| compound | symmetry | case | experimental value | functional | result |
|---|---|---|---|---|---|
| cubic hafnium tantalum carbide (HfTa3C4) | Pm-3m, cubic | in the Ta3NbC4 lattice | - | DFT-LDA | density of states within about 0.2 eV of the Fermi level 0.281 states/eV per atom |
| Ag6AlBi | Pmm2 | - | - | DFT-LDA | density of states within about 0.2 eV of the Fermi level 0.287 states/eV per atom |
| rhombohedral ordered Zr0.5Ti0.5N | R-3m, rhombohedral | (0001) plane strained biaxially by -1% | - | DFT (PBE) | density of states within about 0.2 eV of the Fermi level 0.370 states/eV per atom |
| tetragonal FePt2Ni intermetallic | P4/mmm, tetragonal | - | - | DFT (PBEsol) | density of states within about 0.2 eV of the Fermi level 0.793 states/eV per atom; mean Fermi velocity 3.524 10⁵ m/s; spin polarisation near the Fermi level -54.74 %; largest spin moment on one atom 3.251 μB |
| tetragonal SmB5P | P4mm, tetragonal | +1.2% uniaxial strain parallel to [001] | - | DFT (PBE) | density of states within about 0.2 eV of the Fermi level 1.111 states/eV per atom; spin polarisation near the Fermi level 73.01 %; largest spin moment on one atom 5.508 μB; energy relative to the unstrained cell 0.645 meV/atom; uniaxial stress, positive in tension 1.273 GPa |
| trigonal copper cadmium gallium oxide (CuCdGaO3) | P3m1, trigonal | in the CuCdInO3 lattice | - | r2SCAN meta-GGA | density of states within about 0.2 eV of the Fermi level 0.270 states/eV per atom |
| CsCl-type iron monoaluminide | - | (110) plane strained biaxially by +2% | unstrained FeAl (Pm-3m): ordered moment = 0 μB (for Fe) | DFT (PBE) | density of states within about 0.2 eV of the Fermi level 1.113 states/eV per atom; mean Fermi velocity 3.037 10⁵ m/s; spin polarisation near the Fermi level -75.34 %; largest spin moment on one atom 0.749 μB |
| rhombohedral cobalt nickel silicide (Co3NiSi4) | R3, rhombohedral | in the Co3PdSi4 lattice | - | DFT (PBEsol) | density of states within about 0.2 eV of the Fermi level 0.421 states/eV per atom |
| Mn3Co3GaGe | P4mm | +2% uniaxial strain along [001] | - | PW91 | density of states within about 0.2 eV of the Fermi level 0.869 states/eV per atom; spin polarisation near the Fermi level 5.16 %; largest spin moment on one atom 2.177 μB |
| hexagonal VSiC2 | P63mc, hexagonal | in the TaSiC2 lattice | - | LAK | density of states within about 0.2 eV of the Fermi level 0.528 states/eV per atom |
| orthorhombic nickel monosilicide (NiSi) | Pmmn, orthorhombic | (100) plane strained biaxially by +2.4% | - | DFT (PBEsol) | density of states within about 0.2 eV of the Fermi level 0.272 states/eV per atom; mean Fermi velocity 5.571 10⁵ m/s; energy relative to the unstrained cell 7.284 meV/atom; mean in-plane stress, positive in tension 4.439 GPa |
| Na | P63/mmc | - | Na (Im-3m): plasma energy = 5.91 eV (from optical plasma edge, core polarisation neglected); Na (bcc, Im-3m): plasma energy = 5.71 eV (optical) | DFT (PBE) | density of states within about 0.2 eV of the Fermi level 0.468 states/eV per atom; mean Fermi velocity 10.60 10⁵ m/s; Drude plasma energy (mean over directions) 5.989 eV; Drude plasma energy (in the basal plane) 5.987 eV; Drude plasma energy (along c) 5.993 eV; resistivity times mean free path, ρλ (mean over directions) 14.11 10⁻¹⁶ Ω m² |